Calculated properties

Ni4 Rh1 (I4/mmm, No. 139), +2% equibiaxial strain in (001) by DFT (PBEsol) => cell parameter a 2.584 Å, c-axis lattice parameter 16.90 Å, ρ 9.939 g cm⁻³, mean nearest-neighbour (NN) spacing 2.464 Å, minimum distance from Ni to its nearest neighbors 2.431 Å, maximum distance from Ni to its first-shell neighbors 2.584 Å
Ba1 Ge2 (P3̄m1, No. 164), same cell size and shape as BaSi₂ by WC => density of states within about 0.2 eV of the Fermi energy 0.112 states/eV per atom
Al2 Mg1 Si1 Zn1 (I4mm, No. 107), +3% [110] uniaxial strain by DFT (PBEsol) => density of states within about 0.2 eV of the Fermi energy 0.333 states/eV per atom, E_strained − E_unstrained 3.306 meV per atom, tension-positive uniaxial stress 2.085 GPa
Au2 Mg1 Se4 Si1 (I4̄2m, No. 121) by DFT (r2SCAN) => E_form -0.44 eV per atom
tungstenite (WS₂) (P6₃/mmc, No. 194), strained +1.2% in shear between [112̄0] and [11̄00] by HSE06+D3 => computed Eg 1.67 eV [measured: WS2 (layered van der Waals crystal, P63/mmc): band gap 1.4 eV (300 K, ionic liquid-gated ambipolar transistor transfer curves)]
Cs1 H2 O8 P2 Sc1 (P2₁/c, No. 14), +1.5% [100] uniaxial strain by DFT (r2SCAN) => ε(0) 7.9
Cl1 I5 Na1 Nb1 (P1, No. 1) by GW (G0W0@r²SCAN) => computed smallest direct gap 1.552 eV
Sr2AuHg3 (Imm2) by DFT (PBEsol) => V/N 26.9 Å³ per atom
S3 Zr2 (C2/m, No. 12), under uniaxial strain of -2.25% in the [100] direction, other dimensions fixed by GFN1-xTB (tight binding) => density of states within about 0.2 eV of the Fermi energy 2.514 states/eV per atom, E_strained − E_unstrained 2.305 meV per atom, tension-positive uniaxial stress -2.088 GPa
Se4 V3 (P1̄, No. 2) by DFT (r2SCAN) => density of states within about 0.4 eV of the Fermi energy 0.472 states/eV per atom, maximum spin magnetic moment on a single atom 1.986 μB
Mn7 Pd3 (C2/m, No. 12), same cell size and shape as Pd₃Ni₇ by HSE03 => density of states within about 0.2 eV of the Fermi energy 0.414 states/eV per atom, degree of spin polarisation around EF -48.84 %, maximum spin magnetic moment on a single atom 3.929 μB
In1 Pu1 (P4/mmm, No. 123) by PBEsol+SOC => density of states within about 0.4 eV of the Fermi energy 2.167 states/eV per atom, maximum spin magnetic moment on a single atom 5.037 μB, maximum on-site orbital magnetic moment (absolute value) 2.014 μB
Cr1 Mn1 V8 (C2/m, No. 12) by DFT (r2SCAN) => mean distance between the manganese site and the 8 closest atoms 2.519 Å
Cl3 F1 Fe1 Tl2 (Immm, No. 71) by vdW-DF2 (remark: not the ground state) => maximum spin magnetic moment on a single atom 3.662 μB
C₁₆H₄Cl₄N₄ (P1̄, No. 2), +1% biaxial strain parallel to (001), zero out-of-plane strain by r²SCAN+D3(BJ) => E_strained − E_unstrained 0.279 meV per atom, average in-plane normal stress (+ tensile, − compressive) 0.348 GPa
Bi1 La1 O2 Sm1 (P4/mmm, No. 123) by MACE-MPA-0 (machine-learned potential) => bulk modulus B 52 GPa
Ag2Cu4Ir (Imm2) by DFT (r2SCAN) => density of states within about 0.2 eV of the Fermi energy 0.527 states/eV per atom
double perovskite Ba2MnWO6 (Fm-3m) by MS2 (remark: not the ground state) => total magnetic moment per atom 0.50 μB/atom
Cr1 La2 P4 Ru3 (P4̄m2, No. 115) by rMGGAC => degree of spin polarisation around EF 1.39 %, maximum spin magnetic moment on a single atom 3.393 μB
Cr1 Cu1 Mn2 (Fm3̄m, No. 225) by PET-OMat-S (machine-learned potential) => E_form 0.11 eV per atom
C8H26Al2N4 (P-1), at 4.5 GPa by GLLB-SC => harmonic average of the effective mass of holes over crystal directions 3.389 mₑ
B2 UBi by HSE03 => total magnetic moment per atom 1.60 μB/atom
Fe3 O5 Sr2 (Cmmm, No. 65) by PET-OMat-S (machine-learned potential) => V/N 14.5 Å³ per atom
Cr1 Li2 O4 Sr1 (I4̄2m, No. 121) by AM05+U => maximum spin magnetic moment on a single atom 2.005 μB
Ag1 Cl6 Fr2 (Fm3̄m, No. 225), at a pressure of 6 GPa by hybrid DFT (HSE06) => density of states within about 0.2 eV of the Fermi energy 0.250 states/eV per atom
Te2SeSO8 (Cm), -2.4% uniaxial strain along [100], other dimensions held by mBEEF => computed Eg 3.34 eV
Co3 Fe4 Mn1 (Pmm2, No. 25) by hybrid DFT (HSE06) (remark: doubtful: it relaxed to a cell whose proportions differ from the given one's by over 8%) => E_form -0.24 eV per atom
In6 S1 Se5 (P3m1, No. 156) by N12-SX => computed smallest direct gap 1.264 eV
Al3 Co4 Ti1 (I4/mmm, No. 139), at a pressure of 12 GPa by DFT (PBEsol) => computed Eg 0.00 eV
Al1 Ca2 Pd2 (Fdd2, No. 43) by PET-OMat-S (machine-learned potential) => E_form -0.76 eV per atom
Co2 Mg3 Y4 (P2/m, No. 10) by PBEsol+DMFT => computed Eg 0.00 eV
Gd3SbO7 (Cmcm) by r²SCANh => maximum spin magnetic moment on a single atom 6.776 μB